DFT results

According to SOGGA, In₈N₃As₅ in I4̄m2 has a density of states within about 0.4 eV of the Fermi level of 0.243 states/eV per atom.
At the r²SCAN level, the (1 1 0) facet of SnGa₈ in I4/mmm (6.1 Å film) shows a work function of 4.55 eV.
At the r²SCAN level, the (101̄1) facet of Cu₂Ni₃ in R3̄m (6.4 Å film) (remark: doubtful) shows a work function of 4.52 eV.
According to r2SCAN+SOC, the (110) surface of Ga2SnTe in I-42d (6.5 Å film) (remark: doubtful: it includes the strain energy of another functional's geometry) has a surface energy of 0.52 J/m².
At the SOGGA level, Ni₂Co₂Fe in P1̄ shows a net magnetic moment of 1.40 μB per atom.
At the PBEsol+D3(BJ) level, orthorhombic Bi₂S₃ (remark: doubtful: it includes the strain energy of another functional's geometry) shows a formation energy of -0.56 eV per atom. Experimentally, it has a formation enthalpy of -143.1 kJ/mol, or -0.2966 eV/atom (298 K, tabulated standard enthalpy of formation).
At the GGA-PBEsol level, Mo replacing Ta (Mo_Ta) in Ni₃Ta in P6₃/mmc (1 in 6) shows a density of states within about 0.4 eV of the Fermi level of 0.606 states/eV per atom.
At the HSE level, the (1 0 0) facet of CoCuLaP₂ in I4̄m2 (5.9 Å film) (remark: doubtful) shows a work function of 3.83 eV.